DFT results

We ran WC on Ba₂ZnAgN in P4/mmm and found that its electronic density of states near the Fermi level (within about 0.2 eV) is 0.569 states/eV per atom. We ran r2SCAN meta-GGA on HfZrZnIn in I4/mmm and found that its electronic density of states near the Fermi level (within about 0.2 eV) is 0.790 states/eV per atom. We ran DFT-LDA on PtAg in P3̄m1 (at the lattice parameters of AuAg) and found that its electronic density of states near the Fermi level (within about 0.2 eV) is 0.923 states/eV per atom and its average Fermi velocity is 4.048 10⁵ m/s. When L12 Pt₃Ag (uniaxial strain ε = -1.6% along [001]) is calculated with HSE06 hybrid DFT (remark: doubtful), the electronic density of states near the Fermi level (within about 0.2 eV) is 0.638 states/eV per atom. When TiAuIn in P6₃/mmc is calculated with r2SCAN meta-GGA, the electronic density of states near the Fermi level (within about 0.2 eV) is 0.862 states/eV per atom, the ρ × λ (directional average) is 10.51 10⁻¹⁶ Ω m², the in-plane ρ_0 × λ (⊥ c) is 22.43 10⁻¹⁶ Ω m² and the ρλ figure of merit for c-axis transport is 5.094 10⁻¹⁶ Ω m². When LaTiBN in P4/nmm (at the lattice parameters of LaRuBN) is calculated with r2SCAN meta-GGA, the electronic density of states near the Fermi level (within about 0.2 eV) is 0.756 states/eV per atom. When YScAu2Ge2 in P3m1 is calculated with AM05, the electronic density of states near the Fermi level (within about 0.2 eV) is 0.257 states/eV per atom. When Zn₅Cu₄ in I4/mmm (at 12 gigapascals) is calculated with HSEsol, the electronic density of states near the Fermi level (within about 0.2 eV) is 0.167 states/eV per atom. We ran DFT-LDA on Sn₃Si₆C in Imm2 (at 4 gigapascals) and found that its electronic density of states near the Fermi level (within about 0.2 eV) is 0.132 states/eV per atom. When HfZrSe₃Te in P3m1 (under biaxial strain of +2% in the (0001) plane, other dimensions fixed) is calculated with optPBE-vdW, the electronic density of states near the Fermi level (within about 0.2 eV) is 0.150 states/eV per atom, the energy relative to the unstrained structure is 7.163 meV per atom and the average of the two in-plane principal stresses (tension taken as positive) is 2.079 GPa. When TaNb₂ in Cmmm is calculated with DFT-LDA, the electronic density of states near the Fermi level (within about 0.2 eV) is 1.486 states/eV per atom. We ran AM05 on TiCu₂ in Cmcm and found that its electronic density of states near the Fermi level (within about 0.2 eV) is 0.531 states/eV per atom. When HfPdAgGa in F4̄3m is calculated with PBEsol+SOC, the electronic density of states near the Fermi level (within about 0.2 eV) is 0.369 states/eV per atom and the average Fermi velocity is 5.370 10⁵ m/s. When ScTi₄Cu in P4/mmm is calculated with r2SCAN+SOC, the electronic density of states near the Fermi level (within about 0.2 eV) is 0.774 states/eV per atom. We ran AM05 on Sc₄NO₃ in Pm3̄m and found that its electronic density of states near the Fermi level (within about 0.2 eV) is 0.310 states/eV per atom. When HfNbCr₄ in F4̄3m is calculated with HSE06 hybrid DFT, the electronic density of states near the Fermi level (within about 0.2 eV) is 0.393 states/eV per atom. When PtNiCuAl3 in Amm2 is calculated with r2SCAN meta-GGA, the electronic density of states near the Fermi level (within about 0.2 eV) is 0.303 states/eV per atom, the direction-averaged Drude plasma frequency is 6.616 eV and the ρ × λ (directional average) is 9.952 10⁻¹⁶ Ω m². When Sc3Bi2 in R-3m is calculated with HSE06 hybrid DFT, the electronic density of states near the Fermi level (within about 0.2 eV) is 0.826 states/eV per atom. When AlNi in R3̄m is calculated with PBEsol+SOC, the electronic density of states near the Fermi level (within about 0.2 eV) is 0.402 states/eV per atom. When MnFe₂In in Fm3̄m is calculated with v2-sregTM, the electronic density of states near the Fermi level (within about 0.2 eV) is 0.871 states/eV per atom, the average Fermi velocity is 1.391 10⁵ m/s, the degree of spin polarisation around E_F is 91.82 % and the largest atomic spin magnetic moment is 2.909 μB. We ran HSE06 hybrid DFT on SrPdGa3 in I4mm and found that its electronic density of states near the Fermi level (within about 0.2 eV) is 0.329 states/eV per atom. We ran vdW-DF-C09 on MnFe₂Ni₃ in P4/mmm and found that its electronic density of states near the Fermi level (within about 0.2 eV) is 1.022 states/eV per atom, its degree of spin polarisation around E_F is -64.61 % and its largest atomic spin magnetic moment is 3.249 μB. We ran HSE06 hybrid DFT on Y₂SiTe in I4₁/amd and found that its electronic density of states near the Fermi level (within about 0.2 eV) is 0.086 states/eV per atom. When CuNiSb₂ in P3̄m1 is calculated with vdW-DF3-opt2, the electronic density of states near the Fermi level (within about 0.2 eV) is 0.393 states/eV per atom and the average Fermi velocity is 7.227 10⁵ m/s. We ran GGA-PBEsol on CaMn₂Bi₂ in I4/mmm (at 0.5 gigapascals) and found that its electronic density of states near the Fermi level (within about 0.2 eV) is 0.289 states/eV per atom and its largest atomic spin magnetic moment is 3.674 μB. When CaMn2Bi2 (trigonal CaAl2Si2-type, P-3m1) at ambient pressure is measured, the ordered moment is 3.85 μB (for Mn, neutron diffraction). When CdPtSn₂O₆ in Cmmm (uniaxial strain ε = -1.5% along [001]) is calculated with BLYP, the electronic density of states near the Fermi level (within about 0.2 eV) is 0.098 states/eV per atom, the energy relative to the unstrained structure is 1.825 meV per atom and the stress along the uniaxial loading direction (positive for tension) is -2.847 GPa. We ran r2SCAN+rVV10 on Ca₂Ag₃Au in R3̄m and found that its electronic density of states near the Fermi level (within about 0.2 eV) is 0.565 states/eV per atom. We ran HSE06 hybrid DFT on YPd₃P in I4mm and found that its electronic density of states near the Fermi level (within about 0.2 eV) is 0.468 states/eV per atom, its shear modulus (VRH average) is 39.46 GPa, its E_Hill is 108.0 GPa, its c11 is 158.5 GPa, its c12 is 124.8 GPa and its c13 is 115.4 GPa. We ran SG4 on V2MoRh in Fm-3m and found that its electronic density of states near the Fermi level (within about 0.2 eV) is 1.270 states/eV per atom. When Ta3W2V in P4/mmm is calculated with GGA-PBEsol, the electronic density of states near the Fermi level (within about 0.2 eV) is 1.038 states/eV per atom, the shear modulus (VRH average) is 70.57 GPa, the E_Hill is 192.6 GPa, the c11 is 357.4 GPa, the c12 is 181.8 GPa and the c13 is 178.8 GPa. We ran GGA-PBEsol on TiAl₅ in Amm2 and found that its electronic density of states near the Fermi level (within about 0.2 eV) is 0.591 states/eV per atom, its direction-averaged Drude plasma frequency is 5.271 eV and its ρ × λ (directional average) is 10.90 10⁻¹⁶ Ω m². When Y₂Cu₃Zn in R3̄m (at the lattice parameters of Y₂Ir₃Zn) is calculated with N12, the electronic density of states near the Fermi level (within about 0.2 eV) is 0.640 states/eV per atom.